compound & symmetry & system & functional & result & measured \\
\hline
MgZn3O4 & P3m1 & +1% biaxial strain in the (11-20) plane & LDA & calculated E_gap 1.1 eV & Mg0.25Zn0.75O (alloy, wurtzite, P63mc): band gap 3.8 eV (film, 300 K, optical absorption) \\
ClO4Tl & #216 & +0.75% (110) biaxial strain & HSE06@PBE & calculated E_gap 6.2 eV & - \\
L12 scandium trialuminide & #221 & - & LDA & electronic density of states near the Fermi level (within about 0.2 eV) 0.301 states/eV per atom & - \\
Hf3N5Zr2 & #166 & -2.25% (0001) biaxial strain & MACE-MPA-0 (machine-learned potential) & V/N 12 Å³ per atom & - \\